DFT (LDA) predicts that rhombohedral CdCl2 in R-3m, No. 166 (+2.4% biaxial strain in the (0001) plane, other dimensions held) has a calculated bandgap energy of 2.98 eV. In experiments on unstrained CdCl2 (R-3m), the band gap is 6.4 eV (single crystal, near-normal-incidence reflectance).
DFT-r2SCAN gives B2 YMg in Pm-3m, No. 221 a DOS within ~0.2 eV of EF of 1.119 states/eV per atom and an average band velocity magnitude at EF of 3.439 10⁵ m/s.